DFT results

T′-type La326 by PBE => atomic volume 14.0 Å3/atom [experimental value: volume 13.83 Å³/atom (298 K, diffraction)]
Cs2CaH4 [I4/mmm] by r²SCAN => atomic volume 23.5 Å3/atom
La5Te3 [P63/mcm] by r²SCAN+rVV10 => atomic volume 32.0 Å3/atom
LaRe2Ni9 [R-3m] by r²SCAN => atomic volume 12.7 Å3/atom
SrMnO4 (strontium manganate(VI)) [I41/amd] by r²SCAN => atomic volume 15.3 Å3/atom
MnTcF6 [R-3] by r²SCAN+U => atomic volume 14.1 Å3/atom
PbSnF6 [R-3] by PBE => atomic volume 14.5 Å3/atom
Co7Al [P-6m2] by r²SCAN => atomic volume 10.9 Å3/atom
SmAgS2 [P-3m1] by vdW-DF-cx => atomic volume 21.6 Å3/atom
Gd3O4Br [P4/mmm] by r²SCAN+rVV10 => atomic volume 17.4 Å3/atom
BaNi2Sb2 [P4/nmm] by r²SCAN => atomic volume 22.0 Å3/atom
Rb2MnCl4 (rubidium tetrachloromanganate(II)) [P21/m] by PBE => atomic volume 34.5 Å3/atom [experimental value: Rb2MnCl4 (I4/mmm): volume 29.40 Å³/atom (diffraction)]
Tl2AgCuTe2 [P4/nmm] by r²SCAN => atomic volume 28.2 Å3/atom
TiO2 (titanium dioxide) [Pbcn] by r²SCAN => atomic volume 10.3 Å3/atom [experimental value: TiO2 (P42/mnm): volume 10.41 Å³/atom (diffraction)]
NbFeSi [Pnma] by PBEsol => atomic volume 13.2 Å3/atom
IrP2 (iridium diphosphide) [P21/c] by r²SCAN => atomic volume 15.3 Å3/atom
YH (yttrium monohydride) [Fm-3m] by r²SCAN => atomic volume 17.2 Å3/atom
Na3InThO5 [Cm] by r²SCAN => atomic volume 13.7 Å3/atom
Zn4AlSbTe4 [I-4] by r²SCAN => atomic volume 28.9 Å3/atom
CsWF7 (cesium heptafluorotungstate(VI)) [R3m] by PBE => atomic volume 19.7 Å3/atom
AgPbOBr [P4/nmm] by r²SCAN+rVV10 => atomic volume 22.1 Å3/atom
LiCu2Sn [P63/mmc] by r²SCAN => atomic volume 15.0 Å3/atom
NaSbSe2 [R-3m] by r²SCAN => atomic volume 25.8 Å3/atom
La3Au4Si4 [P-4m2] by r²SCAN => atomic volume 21.6 Å3/atom
LiRhAl2 [Fm-3m] by PBE => atomic volume 13.7 Å3/atom [experimental value: volume 13.35 Å³/atom (diffraction)]
Ba2NiNbO6 [R-3m] by r²SCAN+U => atomic volume 13.9 Å3/atom
Cs2NiAs2 [Cmcm] by PBE => atomic volume 33.5 Å3/atom
Ag2WBr6 [C2/m] by r²SCAN+rVV10 => atomic volume 27.4 Å3/atom
V3O5 [P2/c] by HSE06 => atomic volume 10.2 Å3/atom [experimental value: volume 10.24 Å³/atom (diffraction)]
VCrB4 [P6/mmm], spin-restricted by r²SCAN => atomic volume 7.6 Å3/atom
RbCrVF6 [Imma] by r²SCAN => atomic volume 15.3 Å3/atom
Ba4Cu3TeO12 [R-3m] by r²SCAN => atomic volume 13.4 Å3/atom